Simulation summary

* monoclinic MnFeNi intermetallic (Cm), -0.75% [010] uniaxial strain: MEAM (force field) volume per atom 12 A^3/atom
* tetragonal SrC2 (I4/mmm): PBEsol+D4 lowest zone-center optical phonon frequency (negative if imaginary) 200.6 cm⁻¹
* monoclinic Li2CO3, +0.8% equibiaxial strain in (001): PBEsol strain-induced change in total energy 0.367 meV/atom, ⟨σ_∥⟩ (tension positive) 0.909 GPa
* MoPb2 (P6222): r2SCAN formation energy 0.7 eV/atom
* tetragonal GeHf3O8 (P-4m2): MACE-MPA-0+D3(BJ) (machine-learned potential) formation energy -3.0 eV/atom
* trigonal Al2GaP2As (P3m1), -1.5% equibiaxial strain in (10-10): PBE lattice parameter c 9.523 Å, crystallographic density D_x 3.386 g/cc, average nearest-neighbour interatomic distance 2.380 Å, d_min(Ga–first shell) 2.364 Å, distance from Ga to its farthest first-shell neighbor 2.440 Å, strain component in the direction normal to (10-10) 0.948 %
* cubic lithium manganese fluoride Li4MnF7 (F-43m): PBEsol formation energy -2.7 eV/atom
* cubic SnGeTe2 (Fd-3m): PBE (remark: doubtful: it includes the strain energy of another functional's geometry) formation energy -0.2 eV/atom
* cubic LaAlO3, +3% [111] uniaxial strain: GW (G₀W₀@PBE) calculated minimum direct band gap 4.816 eV; vs experiment: unstrained LaAlO3 (perovskite, R-3c): band gap 5.6 eV
* mixed-valence perovskite CsAuI3, +2.4% (100) biaxial strain, out-of-plane dimension fixed: HSE06@PBE calculated minimum direct band gap 1.363 eV; vs experiment: unstrained CsAuI3 (mixed-valence double perovskite, I4/mmm): band gap 1.31 eV (direct)
* La8N4S3Se3 (Pm), -2.25% biaxial strain in the (001) plane, other dimensions held: PBEsol calculated band gap 0.8 eV
* rutile SnO2, rutile-type starting structure: LDA volume per atom 12 A^3/atom; vs experiment: volume 11.91 Å³/atom (diffraction)
* trigonal W2Mo2S7Se (P3m1), -2% equibiaxial strain in (0001): PBE+D3(BJ) strain component in the direction normal to (0001) 0.700 %
* rhombohedral NaAsNCl (R3m): PBEsol formation energy -0.4 eV/atom
* zinc blende CdS (F-43m): GW (G₀W₀@PBE) calculated band gap 1.9 eV; vs experiment: band gap 2.4 eV (zincblende, 300 K, direct)
* tetragonal lanthanum silver titanium oxide LaAgTi2O6 (P4/mmm): MACE-MPA-0+D3(BJ) (machine-learned potential) single-crystal elastic constant C44 71.62 GPa, Poisson's ratio (Hill) 0.315, v_L (polycrystal) 7.149 km s⁻¹, transverse wave speed c_T in a polycrystalline solid 3.717 km s⁻¹, Θ_D (elastic) 543.5 K
* rhombohedral ZnHgSeTe (R3m): PBE+D3 formation energy -0.3 eV/atom
* monoclinic Sn4Se3S5 (Cm), +0.75% equibiaxial strain in (001): PET-MAD-S 1.6+D3(BJ) (machine-learned potential) volume per atom 24 A^3/atom
* monoclinic Ni3Au2Ag3Sn4 intermetallic (P2/m): PBE crystallographic density D_x 10.36 g/cc, average nearest-neighbour interatomic distance 2.671 Å, unit-cell edge length a 6.326 Å, cell length b 4.224 Å, lattice parameter c 8.410 Å, conventional-cell β 102.5 degrees
* Hf2ZrO6 (I4/mmm), at 8 GPa: r2SCAN conduction-band effective mass 0.99 m_0
* tetragonal europium platinum arsenide Eu2Pt6As3 (I41/amd): PBE+U max. atomic spin moment m_s 6.700 μB
* α-cristobalite-like CO2, uniaxial ε_[001] = +1.5%, ε_⊥ = 0: PBE average nearest-neighbour interatomic distance 1.383 Å, d_min(C–first shell) 1.383 Å, distance from C to its farthest first-shell neighbor 1.432 Å
* MnPtNi6 (P4/mmm): PET-OMat-S (machine-learned potential) (remark: without LO-TO splitting) highest optical phonon frequency at Γ 272 cm⁻¹
* trigonal Al4TeSe2S (P3m1): PBE+D3(BJ) direction-averaged hole mass m_h (harmonic mean) 0.310 m_0, G_VRH 18.63 GPa, polycrystalline Young's modulus (Hill) 46.43 GPa, single-crystal elastic constant C11 90.25 GPa, single-crystal elastic constant C12 23.62 GPa
* NaCl-type NaBr, at a pressure of 6 GPa: CHGNet 0.3.0+D3(BJ) (machine-learned potential) volume per atom 22 A^3/atom; vs experiment: NaBr (Fm-3m) at ambient pressure: volume 26.64 Å³/atom (diffraction)
* CuGaOTe (R3m), at 2 GPa: PBE (remark: doubtful) Fermi-surface average of v_F 5.879 10⁵ m/s
* orthorhombic hafnium tin oxide HfSnO4 (Cmmm), -0.8% equibiaxial strain in (010): PBEsol lowest zone-center optical phonon frequency (negative if imaginary) 111.3 cm⁻¹, one-third of the trace of the high-frequency dielectric tensor 4.480
* CuGaS2 (R3m): PBEsol+D3 formation energy -0.6 eV/atom
* rhombohedral titanium vanadium oxide TiVO3 (R-3), -1% equibiaxial strain in (11-20): PBE lattice parameter c 13.92 Å, crystallographic density D_x 4.752 g/cc, average nearest-neighbour interatomic distance 1.956 Å, d_min(V–first shell) 2.047 Å, distance from V to its farthest first-shell neighbor 2.060 Å, strain component in the direction normal to (11-20) 1.030 %
* monoclinic cadmium mercury selenide Cd5HgSe6 (Cm), +1.2% [100] uniaxial strain: PBEsol distance from Se to its farthest first-shell neighbor 2.665 Å, mean transverse strain ε_trans -0.439 %
* L10 NiFe (P4/mmm), +0.75% [001] uniaxial strain: PET-OMat-S (machine-learned potential) volume per atom 11 A^3/atom; vs experiment: unstrained NiFe (P4/mmm): volume 11.49 Å³/atom (diffraction)
* tetragonal strontium zirconium copper silicide SrZrCu4Si4 (P4mm): r2SCAN (remark: doubtful: it includes the strain energy of another functional's geometry) formation energy -0.3 eV/atom